We ran hybrid DFT (HSE06) on LaAg2 in #139 and found that its calculated energy band gap is 0.0 eV.
When MgZn2O3 in #115 is calculated with evGW0@PBEsol, the calculated E_g^dir is 3.241 eV. Experiment gives MgZn2O3 (alloy, P63mc) a band gap of 3.99 eV (film, optical transmission).
When NaYOsH6 in #216 is calculated with DD-RSH-CAM, the calculated energy band gap is 5.0 eV.
We ran hybrid DFT (HSE06) on Ga3AlPAs3 in #156 ((0001) biaxial strain, ε = +2%) (remark: without LO-TO splitting) and found that its highest optical phonon frequency at Γ is 378 cm⁻¹.
When Mg4Sn3GeN8 in #1 is calculated with hybrid DFT (HSE06), the length of lattice vector a is 5.380 angstrom, the b is 5.801 angstrom, the c lattice constant is 6.807 angstrom, the ρ is 4.987 g/cm^3 and the mean nearest-neighbour distance is 2.000 angstrom.
When ScAgSSe in #160 is calculated with SevenNet-l3i5 (machine-learned potential) (remark: without LO-TO splitting), the highest optical phonon frequency at Γ is 321 cm⁻¹.
We ran DFT (PBEsol) on NbInGa in #63 and found that its heat of formation is -0.2 eV/atom.
We ran hybrid DFT (HSE06) on Ga6AlAsSb6 in #44 and found that its calculated E_g^dir is 0.896 eV.
We ran MACE-MPA-0 (machine-learned potential) on RhPdO2 in #166 and found that its volume is 13 Å³/atom.
When PbMg4SeTe4 in I4/mmm is calculated with DFT (PBEsol) (remark: doubtful), the static ε_r is 33.
We ran rev-vdW-DF2 on CeAu2Cd in Fm-3m and found that its magnetization M is 0.2 μB per atom.
When LiVCoAl in #216 ((001) biaxial strain, ε = -1.2%) is calculated with hybrid DFT (HSE06), the lowest optical-branch frequency at the BZ center (negative for an imaginary mode) is 227.8 cm⁻¹.